Calculated properties

Formula, Symmetry, Case, Theory, Remark, Result, expt.
Hf2PdIr, #225, -, r2SCAN+rVV10, -, density of states within about 0.2 eV of the Fermi level 0.719 states/eV per atom; mean Fermi velocity 5.018 10⁵ m/s, -
SnScMg2, #123, -, r²SCAN, -, "density of states within about 0.2 eV of the Fermi level 0.351 states/eV per atom; mean Fermi velocity 6.808 10⁵ m/s; Drude plasma energy (mean over directions) 4.611 eV; Drude plasma energy (in the basal plane) 4.740 eV; Drude plasma energy (along c) 4.340 eV; resistivity times mean free path, ρλ (mean over directions) 16.87 10⁻¹⁶ Ω m²", -
SrPd2Sn2, I4/mmm, -, TM, -, density of states within about 0.2 eV of the Fermi level 0.551 states/eV per atom, -
CuAsTe, #31, -, HISS, -, density of states within about 0.2 eV of the Fermi level 0.360 states/eV per atom, -
rock-salt ZrN, Fm-3m, -3% biaxial strain in the (111) plane, r2SCAN+D3(BJ), -, "density of states within about 0.2 eV of the Fermi level 0.301 states/eV per atom; mean Fermi velocity 10.40 10⁵ m/s; Drude plasma energy (mean over directions) 8.868 eV; Drude plasma energy (in the basal plane) 8.929 eV; Drude plasma energy (along c) 8.745 eV; resistivity times mean free path, ρλ (mean over directions) 6.925 10⁻¹⁶ Ω m²", "ZrN (Fm-3m): plasma energy = 8.07 eV (film, 295 K, Drude-Lorentz fit to published optical spectra), plasma energy = 8.08 eV (film, Drude-Lorentz fit to a published dielectric function), plasma energy = 7.66 eV (film, 295 K, Drude-Lorentz fit to published optical spectra)"
Sc3Pt2In, P4/mmm, -, r2SCAN+SOC, -, density of states within about 0.2 eV of the Fermi level 0.580 states/eV per atom, -
Cu4Ti3, #139, "ε = +1% along [001], all other strain components zero", HISS, -, "density of states within about 0.2 eV of the Fermi level 0.308 states/eV per atom; spin polarisation near the Fermi level 5.08 %; largest spin moment on one atom 0.709 μB; energy relative to the unstrained cell 0.877 meV/atom; uniaxial stress, positive in tension 2.011 GPa", "unstrained Cu4Ti3 (I4/mmm): ordered moment = 0.17 μB (single crystal, for Ti, 5 K, single-crystal neutron diffraction)"
VMn2, I4/mmm, -, BEEF-vdW, -, density of states within about 0.2 eV of the Fermi level 1.234 states/eV per atom; mean Fermi velocity 2.951 10⁵ m/s; shear modulus (Hill average) 116.8 GPa; Young's modulus (Hill average) 303.0 GPa; elastic constant C11 444.0 GPa; elastic constant C12 155.2 GPa, -
RhRbF6, #166, -, LDA, -, density of states within about 0.2 eV of the Fermi level 0.814 states/eV per atom; spin polarisation near the Fermi level -99.79 %; largest spin moment on one atom 1.173 μB, -
AlCu2Ni2, #139, +1% biaxial strain parallel to (001), HSE06, doubtful: it relaxed to a cell whose proportions differ from the given one's by over 8%, "density of states within about 0.2 eV of the Fermi level 0.238 states/eV per atom; energy relative to the unstrained cell 0.495 meV/atom; mean in-plane stress, positive in tension 0.615 GPa", -
TaTi2SiC4, P3m1, "-2.4% uniaxial strain along [0001], other dimensions held", GGA-PBEsol, -, "density of states within about 0.2 eV of the Fermi level 0.269 states/eV per atom; energy relative to the unstrained cell 6.439 meV/atom; uniaxial stress, positive in tension -6.919 GPa", -
Rh3V, #194, -, optB88-vdW, -, density of states within about 0.2 eV of the Fermi level 0.693 states/eV per atom, -
InAg5O4, #10, -, r2SCAN+rVV10, -, density of states within about 0.2 eV of the Fermi level 0.376 states/eV per atom, -
Au2Ni4MnMgN2, #139, -, OFR2, not the ground state, density of states within about 0.2 eV of the Fermi level 0.519 states/eV per atom; spin polarisation near the Fermi level -3.70 %; largest spin moment on one atom 3.262 μB, -
SnZnAu2Te4, #121, same cell size and shape as Ag2ZnSnTe4, GGA-PBEsol, -, density of states within about 0.2 eV of the Fermi level 0.203 states/eV per atom, -
CoW, #51, -, LDA, -, density of states within about 0.2 eV of the Fermi level 0.855 states/eV per atom; mean Fermi velocity 3.827 10⁵ m/s, -
Zn3AuNi2, #123, same cell size and shape as Ni2AuCu3, optB86b-vdW+SOC, doubtful, density of states within about 0.2 eV of the Fermi level 0.416 states/eV per atom, -
GaRu2Sc, #225, -, r²SCAN, -, "density of states within about 0.2 eV of the Fermi level 1.086 states/eV per atom; mean Fermi velocity 3.594 10⁵ m/s; Drude plasma energy (mean over directions) 5.523 eV; resistivity times mean free path, ρλ (mean over directions) 6.619 10⁻¹⁶ Ω m²", -
ordered Si0.5Ge0.125Sn0.375, #8, -, r²SCAN, -, density of states within about 0.2 eV of the Fermi level 0.014 states/eV per atom, -
NbPd, Pmma, -, MS-B86bl, -, density of states within about 0.2 eV of the Fermi level 0.975 states/eV per atom; mean Fermi velocity 3.646 10⁵ m/s, -
CoRh2Mo3, #187, under 4 GPa pressure, PBEsol+SOC, -, density of states within about 0.2 eV of the Fermi level 1.042 states/eV per atom; largest spin moment on one atom 0.005 μB, -
Pd2LaBaP2, #164, under 3 GPa pressure, r2SCAN+SOC, -, density of states within about 0.2 eV of the Fermi level 0.246 states/eV per atom, -
CuNb2C, #166, -, HSE06, -, density of states within about 0.2 eV of the Fermi level 0.472 states/eV per atom; mean Fermi velocity 4.905 10⁵ m/s; shear modulus (Hill average) 94.57 GPa; Young's modulus (Hill average) 239.3 GPa; elastic constant C11 346.8 GPa; elastic constant C12 99.46 GPa, -
AlTiIn2Sb2P2, #1, -, r2SCAN+rVV10, -, density of states within about 0.2 eV of the Fermi level 0.146 states/eV per atom; spin polarisation near the Fermi level 99.87 %; largest spin moment on one atom 0.827 μB, -
Cu3Au-type Ir3Hf, -, "[001], [110] shear strain component = +0.75%", GGA-PBEsol, -, density of states within about 0.2 eV of the Fermi level 0.693 states/eV per atom; mean Fermi velocity 5.045 10⁵ m/s; energy relative to the unstrained cell 0.611 meV/atom; shear stress 1.718 GPa, -
GaZn2Ir4Mg, #123, -, optPBE-vdW, -, density of states within about 0.2 eV of the Fermi level 0.574 states/eV per atom, -
Pd2In4MgSr, #71, -, r²SCAN, -, density of states within about 0.2 eV of the Fermi level 0.376 states/eV per atom, -
WC-type molybdenum phosphide, -, "+2% biaxial strain in (11-20), no Poisson relaxation", BLYP, -, "density of states within about 0.2 eV of the Fermi level 0.484 states/eV per atom; mean Fermi velocity 5.163 10⁵ m/s; Drude plasma energy (mean over directions) 4.874 eV; resistivity times mean free path, ρλ (mean over directions) 12.02 10⁻¹⁶ Ω m²; energy relative to the unstrained cell 17.43 meV/atom; mean in-plane stress, positive in tension 8.765 GPa", -
GaMg2Si, #38, -, r2SCAN-L, -, density of states within about 0.2 eV of the Fermi level 0.176 states/eV per atom; mean Fermi velocity 9.165 10⁵ m/s, -
CdSnGe2P4, I-4, -, HSE06, -, density of states within about 0.2 eV of the Fermi level 0.248 states/eV per atom, -
ScNbRu4, F-43m, -, WC, -, density of states within about 0.2 eV of the Fermi level 1.113 states/eV per atom, -
Sn2GaAg, #123, -, LDA, -, density of states within about 0.2 eV of the Fermi level 0.383 states/eV per atom; mean Fermi velocity 9.320 10⁵ m/s, -